{"formula": "HfWO4", "sg": "P4/mmm", "xc": "AM05", "formation energy per atom [eV atom⁻¹]": -2.36}
{"formula": "Mg2Bi2O7", "sg": "C2/m", "xc": "PBEsol", "average electron effective mass [m_0]": 0.19}
{"formula": "SnZnSe2", "sg": "P4mm", "case": "at 2 GPa", "xc": "PBE+D3(BJ)", "cell volume per atom [Å³/atom]": 23.5}
{"formula": "ordered Mg0.5Zn0.5Se", "sg": "P3m1", "xc": "LDA", "incompressibility [GPa]": 59}
{"formula": "YLuCl6", "case": "sheet, +0.75% biaxial strain in its plane", "xc": "r2SCAN", "VBM depth below vacuum [eV]": 8.72}
{"formula": "α-cesium tin triiodide", "sg": "Pm-3m", "xc": "WC", "cell volume per atom [Å³/atom]": 46.9, "measured": "CsSnI3 (Pnma): volume = 43.59 Å³/atom (300 K, diffraction)"}
{"formula": "InGaSe2", "sg": "I222", "case": "+1.5% biaxial strain in the (001) plane, other dimensions held", "xc": "r2SCAN", "⟨d_NN⟩ [Å]": 2.688, "shortest Ga–X distance (X in the first shell) [Å]": 2.445, "longest Ga bond length in the first coordination shell [Å]": 3.499}
{"formula": "Cs2Te3", "sg": "Cmc21", "case": "+1.5% shear strain between [100] and [010]", "xc": "HSE06@PBE", "calculated minimum direct band gap [eV]": 1.158}
{"formula": "B2NP", "sg": "P-6m2", "xc": "MACE-MPA-0+D3(BJ) (machine-learned potential)", "remark": "without LO-TO splitting", "maximum zone-center phonon frequency (no LO-TO splitting) [cm-1]": 1306}
{"formula": "Ca2ZrTiO6", "sg": "P4/mmm", "case": "at 6 GPa", "xc": "PBE", "calculated energy band gap [eV]": 1.73}
{"formula": "CaMgCl4", "sg": "C2/m", "case": "C2/m order with 67% unlike pairs", "xc": "HSE06", "remark": "doubtful: it includes the strain energy of another functional's geometry", "energy difference ΔE with respect to the P-3m1 ordered configuration [meV/atom]": -17.96}
{"formula": "SnSi2Ge3", "sg": "P3m1", "case": "+1% uniaxial strain along [0001]", "xc": "LDA", "⟨ε_⊥⟩ [%]": -0.176}
{"formula": "InGaS2", "case": "sheet, +1% biaxial strain in its plane", "xc": "PBE", "remark": "doubtful", "VBM depth below vacuum [eV]": 6.19}
{"formula": "Ga2AlPAs2", "sg": "Imm2", "xc": "PBE", "formation energy per atom [eV atom⁻¹]": -0.42}
{"formula": "brookite (titania)", "xc": "PBE", "calculated energy band gap [eV]": 2.34, "measured": "band gap = 3.0 eV (brookite)"}
{"formula": "BaY2Zr", "sg": "P-6m2", "case": "-0.5% uniaxial strain along [1-100]", "xc": "PET-MAD-S 1.6 (machine-learned potential)", "cell volume per atom [Å³/atom]": 34.0}